DFT results

PdSn₄ (Ccce), (100) in-plane biaxial strain of -2.25% by DFT (PBE) → lattice parameter along the a axis 6.663 Å, b 11.40 Å, cell parameter along the c axis 6.383 Å, density ρ 7.959 g cm⁻³, average nearest-neighbor distance 2.800 Å, shortest bond length from Pd to its first coordination sphere 2.800 Å; vs measured: PdSn4 (Ccce): a = 6.441 Å (298 K, Bond X-ray diffractometry, on the paper's own axes)
NiFe (R3̄m), (0001) in-plane biaxial strain of +1.6% by DFT (PBE) → lattice parameter along the a axis 2.556 Å, cell parameter along the c axis 12.29 Å, density ρ 8.207 g cm⁻³, average nearest-neighbor distance 2.524 Å, shortest bond length from Fe to its first coordination sphere 2.524 Å, first-shell Fe bond distance (max.) 2.556 Å; vs measured: unstrained NiFe (tetrataenite, P4/mmm): density 8.28 g/cm³
Ni₄AlSi (P6̄m2) by DFT (PBE) → lattice parameter along the a axis 3.976 Å, cell parameter along the c axis 4.975 Å, density ρ 7.066 g cm⁻³, average nearest-neighbor distance 2.350 Å
WSSe (P6̄m2), (0001) in-plane biaxial strain of +1.6% by PBE+D3(BJ) → lattice parameter along the a axis 3.264 Å, cell parameter along the c axis 24.75 Å, density ρ 8.573 g cm⁻³, average nearest-neighbor distance 2.472 Å, shortest bond length from Se to its first coordination sphere 2.531 Å, first-shell Se bond distance (max.) 2.538 Å